Task: estimate the PBE result for SnGe₃SeTe₃ (Cm).
Answer: lattice constant a 14.20 Å, lattice constant b 4.231 Å, lattice constant c 7.656 Å, density 5.892 g/cm³, mean distance to the nearest neighbour 2.819 Å and β of the conventional cell 102.0 °

Task: estimate the PBEsol result for GaAlO₃ (Cm) ((001) in-plane biaxial strain of -4.5%).
Answer: longest distance from Ga to its first shell of neighbours 2.017 Å and strain normal to the (001) plane 3.566 %

Q: What does r2SCAN give for ZrMoN₂ (P3̄m1) (P = 7.5 GPa)?
A: The volume is 10.8 Å³/atom.

Task: estimate the PBEsol result for Cd2HgZn3Te6 (P3m1) (P3m1 order with 30% unlike pairs).
Answer: energy relative to the P3m1 order with 20% unlike pairs 0.192 meV/atom

Q: What does PET-OMat-S (machine-learned potential) give for Ga₅AlAs₆ (Pm)?
A: The energy of formation is -0.36 eV/atom.

Task: estimate the GW (G₀W₀@PBE) result for AsAlN₂ (P3m1).
Answer: theoretical band gap 0.31 eV

When BiScO3 (C2) is measured, the volume is 13.73 Å³/atom (diffraction).
Q: What does PBEsol give for BiScO3 (P4mm)?
A: The volume is 14.2 Å³/atom.

Task: estimate the RPBE result for Ti2P (P-62m).
Answer: density of states within about 0.2 eV of the Fermi level 0.906 states/eV per atom